{"compound": "tetragonal Rh-Pt-Al compound Rh2PtAl3", "space_group": "P4/mmm", "method": "LAK", "atomic volume [Å3/atom]": 13.9}
{"compound": "Ag2CdGeSe3Te", "space_group": "Cm", "method": "HSEsol", "atomic volume [Å3/atom]": 26.9}
{"compound": "tetragonal magnesium platinum silver antimonide (MgPt4AgSb)", "space_group": "P4/mmm", "method": "LDA", "atomic volume [Å3/atom]": 16.6}
{"compound": "rhombohedral SiSn", "space_group": "R-3m", "method": "TPSS", "atomic volume [Å3/atom]": 27.7}
{"compound": "orthorhombic WGeSi", "space_group": "Cmmm", "method": "PET-OMat-S (machine-learned potential)", "atomic volume [Å3/atom]": 14.5}
{"compound": "tetragonal bismuth oxytelluride", "space_group": "I4/mmm", "system": "-0.8% biaxial strain in the (001) plane", "method": "r2SCAN", "atomic volume [Å3/atom]": 20.2}
{"compound": "hexagonal vanadium copper selenide (VCuSe2)", "space_group": "P63mc", "method": "PET-OMat-S (machine-learned potential)", "atomic volume [Å3/atom]": 17.7}
{"compound": "tetragonal MgCuZnCdSe4", "space_group": "I-4", "method": "LDA", "atomic volume [Å3/atom]": 23.5}
{"compound": "IrSn2", "space_group": "Fm-3m", "experiment": "volume = 21.22 Å³/atom (diffraction)", "method": "PBEsol", "atomic volume [Å3/atom]": 21.3}
{"compound": "cubic lutetium nickel germanide (LuNi4Ge)", "space_group": "F-43m", "method": "r2SCAN+rVV10", "atomic volume [Å3/atom]": 13.0}
{"compound": "rhombohedral In2Ga3As3Sb2", "space_group": "R3m", "method": "r2SCAN", "atomic volume [Å3/atom]": 27.5}
{"compound": "Nb", "space_group": "Cccm", "experiment": "Nb (Im-3m): volume = 17.98 Å³/atom (diffraction)", "method": "PBEsol", "atomic volume [Å3/atom]": 17.9}